Calculated properties

At the revPBE+D3 level, LaRu4P12 (Im-3) shows a volume of 14.9 Å³/atom.

At the HSE level, eta-AuSn4 (Ccce) shows a volume of 25.3 Å³/atom. Experiment gives AuSn4 (Aea2) a volume of 24.84 Å³/atom (diffraction).

According to r²SCAN+D4, Os (P63/mmc) has a volume of 13.9 Å³/atom. In experiments on it, the volume is 13.99 Å³/atom (diffraction).

At the MS2 level, mullite-type Bi2Ga4O9 shows a volume of 13.0 Å³/atom. As measured, it has a volume of 12.96 Å³/atom (diffraction).